Computed values

According to G₀W₀@PBE, 2H-molybdenum diselenide (structure from r2SCAN with the rVV10 vdW correction) has a calculated energy band gap of 1.19 eV. In experiments on MoSe2 (P63/mmc), the band gap is 1.1 eV (2H, indirect).

According to G₀W₀@HSE06, Bi3O4Cl [C2/c, no. 15] (based on the r2SCAN crystal structure) has a calculated energy band gap of 4.28 eV. In experiments on it, the band gap is 3.16 eV (powder, optical absorption edge).

According to PBE+D3, EuVO4 (europium orthovanadate) [I4_1/amd, no. 141] has a calculated energy band gap of 0.00 eV.

At the DD-r2SCANH with spin-orbit coupling level, corundum-type Mg4Ta2O9 (based on the r2SCAN crystal structure) shows a calculated energy band gap of 7.29 eV.